According to DFT (PBEsol), Mn2Pd3Al (P4mm) has a volumetric mass density of 8.808 g/cm³, an average nearest-neighbor distance of 2.584 Å, an a-axis lattice constant of 3.197 Å, a c-axis length of 8.414 Å and a ⟨d_NN⟩ (Pd site, 10-fold coordination) of 2.701 Å.
At the DFT (PBEsol) level, Hf2FeZn (P4/mmm) shows a volumetric mass density of 12.29 g/cm³, an average nearest-neighbor distance of 2.728 Å, an a-axis lattice constant of 3.154 Å, a c-axis length of 6.491 Å and a ⟨d_NN⟩ (Zn site, 12-fold coordination) of 2.933 Å.
According to r2SCAN meta-GGA, Ni4Cu5In3 (P3m1) has a volumetric mass density of 9.383 g/cm³, an average nearest-neighbor distance of 2.569 Å, an a-axis lattice constant of 4.209 Å, a c-axis length of 10.34 Å and a ⟨d_NN⟩ (In site, 8-fold coordination) of 2.581 Å.
At the HSE06 hybrid DFT level, Cs2SiH6 (Fm-3m) (+2% uniaxial strain along [001]) shows a volumetric mass density of 3.172 g/cm³, an average nearest-neighbor distance of 1.929 Å, a distance from silicon to the closest atom in its first coordination shell of 1.607 Å, a largest Si–ligand distance in the first coordination shell of 1.609 Å and an avg. transverse strain ε_T of -0.521 %.
At the DFT (PBEsol) level, AgMnI4 (C2) (remark: not the ground state) shows a volumetric mass density of 5.244 g/cm³, an average nearest-neighbor distance of 2.602 Å, an a-axis lattice constant of 8.694 Å, a length of lattice vector b of 11.17 Å, a c-axis length of 6.110 Å and a β (conventional cell) of 134.3 deg.
In the lab, SrNiO2 (Cmcm) shows a = 3.581, b = 16.362, c = 3.915 Å (diffraction, on the paper's own axes). According to r2SCAN meta-GGA, SrNiO2 (Cmcm) has a volumetric mass density of 5.525 g/cm³, an average nearest-neighbor distance of 2.082 Å, an a-axis lattice constant of 3.305 Å, a length of lattice vector b of 11.50 Å, a c-axis length of 5.642 Å and a ⟨d_NN⟩ (Ni site, 4-fold coordination) of 1.943 Å.
At the r²SCAN+D3(BJ) level, ReSSe (P3m1) shows a volumetric mass density of 8.566 g/cm³, an average nearest-neighbor distance of 2.440 Å, an a-axis lattice constant of 3.301 Å, a c-axis length of 18.32 Å and a ⟨d_NN⟩ (Re site, 6-fold coordination) of 2.451 Å.
According to r2SCAN meta-GGA, Ba2TiOS3 (Immm) has a volumetric mass density of 4.561 g/cm³, an average nearest-neighbor distance of 2.518 Å, an a-axis lattice constant of 3.986 Å, a length of lattice vector b of 4.931 Å, a c-axis length of 16.11 Å and a ⟨d_NN⟩ (Ti site, 2-fold coordination) of 1.993 Å.
At the DFT (PBEsol) level, Mn13Sn3 (Pm-3m) (remark: doubtful) shows a volumetric mass density of 8.741 g/cm³, an average nearest-neighbor distance of 2.426 Å, an a-axis lattice constant of 5.880 Å and a first-shell ⟨d⟩ at the Mn site of 2.673 Å.
At the DFT (PBEsol) level, Fe2Co2Al3Si (P4/mmm) (P4/mmm order with 25% unlike pairs) shows a volumetric mass density of 6.364 g/cm³, an average nearest-neighbor distance of 2.406 Å, an a-axis lattice constant of 2.802 Å and a c-axis length of 22.50 Å.
At the DFT (PBEsol) level, Mn2Pd4InSn (R-3m) (AFM, alternating (0001) planes) shows a volumetric mass density of 10.12 g/cm³ and an average nearest-neighbor distance of 2.718 Å.
At the HSE06+D3 level, Li2TiCl6 (P-31m) shows a volumetric mass density of 2.313 g/cm³, an average nearest-neighbor distance of 2.380 Å, an a-axis lattice constant of 6.183 Å, a c-axis length of 5.952 Å and a ⟨d_NN⟩ (Cl site, 3-fold coordination) of 2.464 Å.
According to r2SCAN meta-GGA, Ta3NbMo2 (I4/mmm) (I4/mmm ordering, 67% unlike pairs) has a volumetric mass density of 13.39 g/cm³, an average nearest-neighbor distance of 2.800 Å, an a-axis lattice constant of 4.588 Å and a c-axis length of 19.51 Å.
According to r²SCAN+rVV10, nickel dioxide (Fm-3m) has a volumetric mass density of 6.006 g/cm³, an average nearest-neighbor distance of 2.012 Å, an a-axis lattice constant of 4.646 Å and a minimum nearest-neighbour distance for Ni of 2.012 Å.
At the DFT (PBEsol) level, CePt (R-3m) shows a volumetric mass density of 14.85 g/cm³, an average nearest-neighbor distance of 2.900 Å, an a-axis lattice constant of 2.900 Å, a c-axis length of 15.44 Å and a minimum nearest-neighbour distance for Pt of 2.900 Å.
According to DFT (PBEsol), Cd3HgSTe3 (R3m) has a volumetric mass density of 7.864 g/cm³, an average nearest-neighbor distance of 2.902 Å, an a-axis lattice constant of 4.115 Å, a c-axis length of 41.15 Å and a ⟨d_NN⟩ (Cd site, 6-fold coordination) of 2.913 Å.
According to rev-vdW-DF2, RePtS2Se2 (Pm) has a volumetric mass density of 8.574 g/cm³, an average nearest-neighbor distance of 2.423 Å, an a-axis lattice constant of 5.312 Å, a length of lattice vector b of 3.398 Å, a c-axis length of 6.479 Å and a β (conventional cell) of 92.34 deg.
According to DFT (PBEsol), Fe3Co (Cmmm) has a volumetric mass density of 8.597 g/cm³, an average nearest-neighbor distance of 2.415 Å, an a-axis lattice constant of 2.786 Å, a length of lattice vector b of 3.960 Å, a c-axis length of 7.930 Å and a ⟨d_NN⟩ (Co site, 8-fold coordination) of 2.417 Å.
According to r2SCAN meta-GGA, Ga3SbAs2 (I-4m2) has a volumetric mass density of 5.378 g/cm³, an average nearest-neighbor distance of 2.504 Å, an a-axis lattice constant of 4.126 Å, a c-axis length of 17.44 Å and a ⟨d_NN⟩ (Sb site, 4-fold coordination) of 2.607 Å.
According to DFT (PBEsol), PbHg6Te7 (R3m) has a volumetric mass density of 7.540 g/cm³, an average nearest-neighbor distance of 2.845 Å, an a-axis lattice constant of 4.627 Å, a c-axis length of 82.10 Å and a ⟨d_NN⟩ (Hg site, 4-fold coordination) of 2.830 Å.
At the r2SCAN meta-GGA level, Ir8Si (I4/mmm) shows a volumetric mass density of 20.57 g/cm³, an average nearest-neighbor distance of 2.667 Å, an a-axis lattice constant of 8.086 Å, a c-axis length of 3.866 Å and a ⟨d_NN⟩ (Ir site, 12-fold coordination) of 2.709 Å.
At the r2SCAN meta-GGA level, Sc4PtCdAlGa (R3m) shows a volumetric mass density of 6.228 g/cm³, an average nearest-neighbor distance of 2.813 Å, an a-axis lattice constant of 4.783 Å, a c-axis length of 23.58 Å and a ⟨d_NN⟩ (Cd site, 14-fold coordination) of 3.144 Å.
In experiments on unstrained CdS (cubic, F-43m), the density is 4.82 g/cm³. According to HSE06 hybrid DFT, zincblende cadmium sulphide (+2% uniaxial deformation along [110]) has a volumetric mass density of 4.681 g/cm³, an average nearest-neighbor distance of 2.551 Å, a distance from sulfur to the closest atom in its first coordination shell of 2.551 Å, a largest S–ligand distance in the first coordination shell of 2.557 Å and an avg. transverse strain ε_T of -0.714 %.
According to r2SCAN meta-GGA, Zn3SiGe2C3S3 (P31m) (P31m order with 33% unlike pairs) has a volumetric mass density of 4.714 g/cm³, an average nearest-neighbor distance of 2.070 Å, an a-axis lattice constant of 5.842 Å and a c-axis length of 11.96 Å.
According to r2SCAN meta-GGA, Mn4NiGa5 (P4/mmm) has a volumetric mass density of 7.859 g/cm³, an average nearest-neighbor distance of 2.615 Å, an a-axis lattice constant of 2.708 Å, a c-axis length of 18.06 Å and a ⟨d_NN⟩ (Ga site, 12-fold coordination) of 2.658 Å.
At the DFT (PBEsol) level, Sr2HfTiO6 (P4mm) shows a volumetric mass density of 6.431 g/cm³, an average nearest-neighbor distance of 2.118 Å, an a-axis lattice constant of 4.007 Å, a c-axis length of 8.000 Å and a ⟨d_NN⟩ (Hf site, 6-fold coordination) of 2.032 Å.
According to r2SCAN meta-GGA, Ag2HgPbS2Te2 (Aem2) has a volumetric mass density of 6.568 g/cm³, an average nearest-neighbor distance of 2.606 Å, an a-axis lattice constant of 8.705 Å, a length of lattice vector b of 8.901 Å, a c-axis length of 12.31 Å and a ⟨d_NN⟩ (Pb site, 4-fold coordination) of 2.747 Å.
At the r2SCAN meta-GGA level, Mn4C2PSe (P-6m2) shows a volumetric mass density of 6.343 g/cm³, an average nearest-neighbor distance of 2.174 Å, an a-axis lattice constant of 3.117 Å, a c-axis length of 11.00 Å and a ⟨d_NN⟩ (Mn site, 3-fold coordination) of 2.070 Å.
At the r2SCAN meta-GGA level, Ag2HgSnS2Se2 (P1) (P1 ordering, 67% unlike pairs) shows a volumetric mass density of 5.952 g/cm³, an average nearest-neighbor distance of 2.492 Å, an a-axis lattice constant of 7.425 Å, a length of lattice vector b of 8.277 Å and a c-axis length of 11.11 Å.
At the r2SCAN meta-GGA level, CaPdSn6 (P4/mmm) shows a volumetric mass density of 6.391 g/cm³, an average nearest-neighbor distance of 2.976 Å, an a-axis lattice constant of 4.611 Å, a c-axis length of 10.50 Å and a first-shell ⟨d⟩ at the Sn site of 3.125 Å.
At the DFT (PBEsol) level, Sr4Ga2Ge2BiAs (Pm) shows a volumetric mass density of 5.028 g/cm³, an average nearest-neighbor distance of 2.735 Å, an a-axis lattice constant of 7.688 Å, a length of lattice vector b of 4.253 Å, a c-axis length of 9.650 Å and a β (conventional cell) of 105.8 deg.
At the DFT (PBEsol) level, YAg3Sb2 (P-3m1) shows a volumetric mass density of 8.403 g/cm³, an average nearest-neighbor distance of 2.848 Å, an a-axis lattice constant of 4.580 Å, a c-axis length of 7.135 Å and a ⟨d_NN⟩ (Y site, 6-fold coordination) of 3.104 Å.